DFT-PBEsol gives hcp Al [#194] a lattice constant a of 2.840 Å and a c-axis lattice parameter of 4.675 Å. DFT-PBE gives C replacing N (C_N) in AsIn3NP [#156] (1/4 substitution) a lattice constant a of 4.011 Å, a c-axis lattice parameter of 10.20 Å, a doped-site bond distance d_avg, averaged over the 4 nearest neighbours of 2.302 Å and an atomic volume change ΔΩ/Ω0 of -0.308 %. DFT-r2SCAN predicts that Pd replacing Rh (Pd_Rh) in C16 RhZr2 (1/8 substitution) has a lattice constant a of 6.519 Å, a c-axis lattice parameter of 5.602 Å, a doped-site bond distance d_avg, averaged over the 10 nearest neighbours of 2.827 Å and an atomic volume change ΔΩ/Ω0 of -0.117 %. DFT-PBEsol gives Cu replacing Cr (Cu_Cr) in CrMo3N4 [#187] (1/4 substitution) a lattice constant a of 2.808 Å, a c-axis lattice parameter of 11.05 Å, a doped-site bond distance d_avg, averaged over the 6 nearest neighbours of 2.127 Å and an atomic volume change ΔΩ/Ω0 of 1.079 %. DFT-PBEsol predicts that Ga replacing Cd (Ga_Cd) in CdSe4Zn3 [#215] (1/4 substitution) has a lattice constant a of 5.749 Å, a doped-site bond distance d_avg, averaged over the 4 nearest neighbours of 2.484 Å and an atomic volume change ΔΩ/Ω0 of 0.199 %. DFT-PBE predicts that Li replacing Cu (Li_Cu) in LTO CuLa2O4 (1/4 substitution) has a lattice constant a of 5.329 Å, a cell length b of 13.12 Å, a c-axis lattice parameter of 5.499 Å, a doped-site bond distance d_avg, averaged over the 4 nearest neighbours of 1.969 Å and an atomic volume change ΔΩ/Ω0 of -1.910 %. DFT-PBEsol gives CNNb2 [#59] a lattice constant a of 3.126 Å, a cell length b of 4.397 Å, a c-axis lattice parameter of 6.274 Å, a mass density of 8.157 g/cc, a mean distance to the closest neighbouring atom of 2.183 Å and a min. internuclear distance of 2.176 Å. In experiments on SrAlGe (P-6m2), a = 4.304, c = 4.741 Å (experimental lattice constant quoted from Evans et al.). DFT-r2SCAN gives SrAlGe [P-6m2] a lattice constant a of 4.297 Å and a c-axis lattice parameter of 4.779 Å. DFT (LDA) predicts that Zn substituting for Ag in rock-salt AgCl [Fm-3m] (1 in 16) has a lattice constant a of 5.358 Å, a doped-site bond distance d_avg, averaged over the 6 nearest neighbours of 2.480 Å and an atomic volume change ΔΩ/Ω0 of 0.247 %. DFT-PBEsol predicts that Si replacing Al (Si_Al) in Al2F8KRb [#65] (1/4 substitution) has a lattice constant a of 7.298 Å, a cell length b of 7.300 Å, a c-axis lattice parameter of 6.304 Å, a doped-site bond distance d_avg, averaged over the 6 nearest neighbours of 1.762 Å and an atomic volume change ΔΩ/Ω0 of 3.829 %. DFT-r2SCAN gives Ge substituting for Sb in InAlSb2 [P-4m2] (1 in 16) a lattice constant a of 4.472 Å, a c-axis lattice parameter of 6.355 Å, a doped-site bond distance d_avg, averaged over the 4 nearest neighbours of 2.557 Å and an atomic volume change ΔΩ/Ω0 of -1.361 %. DFT-r2SCAN gives S replacing C (S_C) (site 2 of 2) in C3Hf4N [#166] (1/12 substitution) a lattice constant a of 3.282 Å, a c-axis lattice parameter of 32.14 Å, a doped-site bond distance d_avg, averaged over the 6 nearest neighbours of 2.451 Å and an atomic volume change ΔΩ/Ω0 of 2.120 %.